In the lab, Al4CO4 (Cmc21) shows a volume of 12.46 Å³/atom (diffraction).
Q: What does r2SCAN give for tetragonal Al₄CO₄ (aluminum tetraoxycarbide) (I4̄)?
A: The V/N is 11.7 Å³/atom.

Q: What does LAK give for trigonal SnZr₂S₆ (P3̄m1) (remark: doubtful: it includes the strain energy of another functional's geometry)?
A: The E_f is -1.38 eV/atom.

In the lab, unstrained GeSe (orthorhombic, Pnma) shows a band gap of 1.16 eV.
Task: estimate the DD-r²SCANH result for α-germanium selenide (-1% biaxial strain in the (001) plane).
Answer: computed band-gap energy 1.41 eV

Task: estimate the PBEsol result for orthorhombic AuTiZr (Imma).
Answer: computed band-gap energy 0.00 eV

Task: estimate the HSE06 result for cubic Pd₂YMg (Fm3̄m) (on the lattice of MgYAu2).
Answer: density of states N(E) averaged over approximately E_F ± 0.2 eV 0.368 states/eV per atom and mean Fermi velocity ⟨v_F⟩ 9.492 10⁵ m/s

Q: What does PBEsol give for MgFeO4 (Pnc2) (on the lattice of MgRuO4) (remark: without LO-TO splitting)?
A: The ω_max(Γ) is 673 cm⁻¹.

Q: What does PBEsol+SOC give for tetragonal GaRhV₂ (P4/mmm) (remark: doubtful)?
A: The mean Fermi velocity ⟨v_F⟩ is 2.963 10⁵ m/s.

Task: estimate the r²SCAN-L result for CaO2 (Immm) (at 5 GPa).
Answer: V/N 12.2 Å³/atom

Q: What does rev-vdW-DF2 give for SnSTe (P63mc)?
A: The density of states N(E) averaged over approximately E_F ± 0.2 eV is 0.371 states/eV per atom.

Task: estimate the PBEsol result for layered hexagonal MoMgN₂.
Answer: E_f -1.08 eV/atom

Task: estimate the rVV10 result for LuSc2Sn3O6 (C2/m) (remark: doubtful: it includes the strain energy of another functional's geometry).
Answer: mixing energy relative to ScSnO₂ and LuSnO₂ in the R3̄m structure 3.549 meV atom⁻¹

Task: estimate the HSE06 result for tetragonal NiPt₂Mo (P4/mmm).
Answer: aggregate shear-wave velocity V_S 2.580 km/s and elastic Debye temperature θ_D 352.7 K

Task: estimate the MS-B86bl result for Ba3Ti2Se6 (I4/mmm) (remark: doubtful).
Answer: density of states N(E) averaged over approximately E_F ± 0.4 eV 0.553 states/eV per atom, spin polarisation near the Fermi level 74.82 % and highest spin magnetic moment among all atomic sites 0.719 Bohr magnetons

In the lab, unstrained NbC (Fm-3m) shows a volume of 11.16 Å³/atom (diffraction).
Task: estimate the PET-OMAD-S (machine-learned potential) result for rock salt niobium carbide (Fm3̄m) (+1% biaxial strain in the (110) plane).
Answer: V/N 11.2 Å³/atom

Q: What does r2SCAN give for Nb2CrZn (P4/mmm) (on the lattice of Nb2MoZn)?
A: The minimum optical phonon frequency ω_min at the Γ point (imaginary modes negative) is 112.7 cm⁻¹.

Task: estimate the HSE06 result for orthorhombic SnGaInLa (Pmmm) (remark: doubtful).
Answer: mean Fermi velocity ⟨v_F⟩ 6.356 10⁵ m/s